NbC (P63/mmc), (0001) surface, 11.1 Å film; MACE-MPA-0 (machine-learned potential); specific surface energy: 2.01 J/m² [observed: NbC (Fm-3m): mean surface energy 2.35 J/m²]
As1 Cr1, (010) surface slab, approximately 7 Å thick, with P on the outermost As sites; DFT-LDA; mean density of states in a window of roughly ±0.2 eV centred on E_F: 0.817 states/eV per atom; spin polarization P close to the Fermi level: 28.88 %; maximum atom-resolved spin moment: 2.495 Bohr magnetons
Cl2 Fe1 (R3̄m, rhombohedral); rev-vdW-DF2; unit cell dimension a: 3.471 angstrom; c-axis lattice parameter: 17.54 angstrom; density: 3.451 g/cm³; average nearest-neighbor distance ⟨d_NN⟩: 2.449 angstrom; average layer spacing d_avg: 5.847 angstrom [observed: a = 3.593, c = 17.58 Å (lawrencite, 298 K, X-ray diffraction), density 3.16 g/cm³ (hexagonal, 298 K)]
In, (110) film, about 10 Å thick, with Ag for the outermost In; DFT (PBEsol); mean density of states in a window of roughly ±0.2 eV centred on E_F: 0.322 states/eV per atom
C6 Si5 Ti1 (P3m1, trigonal), point defect Si_C× (site 4 of 6), 48-atom simulation cell, with respect to the elemental phases; r2SCAN meta-GGA (remark: doubtful: it includes the strain energy of another functional's geometry); energy of formation: 4.58 eV
Al1 N5 Sc2 Y2 (Cm, monoclinic), point defect Al_Y× (site 1 of 2), simulation box of 30 atoms; HSE06 hybrid DFT; calculated largest gap near E_F: 1.674 eV; calculated HOMO-LUMO gap: 1.674 eV
BaSrZrTiO6 (F-43m), Fe substituting for Zr, 1 in 4; DFT (PBE); total magnetization of the cell: 4 Bohr magnetons; maximum atom-resolved spin moment: 3.087 Bohr magnetons
eta2-AlCu, (100) slab, 5.9 Å thick film; DFT (PBEsol); mean density of states in a window of roughly ±0.2 eV centred on E_F: 0.416 states/eV per atom
ordered AlP₀.₂As₀.₈ (Imm2, orthorhombic); PET-MAD-S 1.6 (machine-learned potential); modulus of rigidity (Hill average): 41.35 GPa; Young's modulus (Voigt–Reuss–Hill average): 103.6 GPa; Poisson's ratio (Hill): 0.253; empirically predicted hardness H_V: 6.243 GPa; aggregate compressional wave velocity V_P: 6.023 km/s; polycrystalline shear wave velocity: 3.463 km/s
Al3 As2 Bi1 (I4̄m2, tetragonal), (100) slab, 4.2 Å thick film; RPBE; ionization potential: 4.33 eV
F6 Na2 Th1 (P6̄2m, hexagonal); r2SCAN meta-GGA; unit cell dimension a: 5.947 angstrom; c-axis lattice parameter: 3.822 angstrom
Ca2 Cu1 O3 (Immm, orthorhombic), (001) slab, 18.1 Å thick film; MACE-MPA-0 (machine-learned potential); specific surface energy: 0.73 J/m²
ordered InAs₀.₇₅P₀.₂₅ (P4̄3m, cubic); DFT (PBE); volume per atom: 28.8 Å³/atom
Hf2 Ta3 (C2/m, monoclinic); DFT-LDA; volume per atom: 18.5 Å³/atom
Mg3 P2 (P3̄m1, trigonal), point defect Oᵢ×, Mg-rich environment, 30 atoms per supercell; r2SCAN meta-GGA (remark: doubtful); energy of formation: -2.55 eV
ordered Si₁.₅Ge₀.₅C (C2, monoclinic); PET-OMat-S (machine-learned potential); volume per atom: 13.6 Å³/atom
CuTi2S4 (I41/amd), Zn substituting for Cu, 1 in 4; DFT (PBE); unit cell dimension a: 7.105 angstrom; c-axis lattice parameter: 10.06 angstrom; average distance from the dopant site to its 4 nearest neighbors: 2.306 angstrom; relative change in mean atomic volume: 0.931 %
ordered Cd₀.₇₅Zn₀.₂₅Se (P4̄3m, cubic); SCAN; calculated largest gap near E_F: 1.126 eV; calculated HOMO-LUMO gap: 1.126 eV
β-GaSe (P63/mmc), sheet, 3 layers; r²SCAN+D3(BJ); calculated minimum direct band gap: 1.884 eV [observed: bulk GaSe (P63/mmc): smallest direct gap 1.97 eV (powder, diffuse reflectance)]
ordered Mg₀.₂₅Zn₀.₇₅O (P3m1, trigonal); HSE06@PBE; calculated band gap E_g: 3.09 eV [observed: Mg0.25Zn0.75O (alloy, wurtzite, P63mc): band gap 3.8 eV (film, 300 K, optical absorption)]
ω-Ti, (112̄0) slab, 6.9 Å thick film; DFT (PBE); mean density of states in a window of roughly ±0.2 eV centred on E_F: 2.015 states/eV per atom
MgZr3Si4 (Imm2); DFT (PBE); volume per atom: 17.8 Å³/atom
ordered MgSe₀.₇₅S₀.₂₅ (Pm3̄m, cubic); DFT (PBE); highest Γ-point phonon frequency of the simulation cell: 226.7 cm^-1; mixing energy relative to MgS and MgSe in the Fm3̄m structure: 15.88 meV atom⁻¹
Hf1 S4 Sn1 (P3m1, trigonal); DFT (PBE); calculated largest gap near E_F: 1.052 eV; calculated HOMO-LUMO gap: 1.052 eV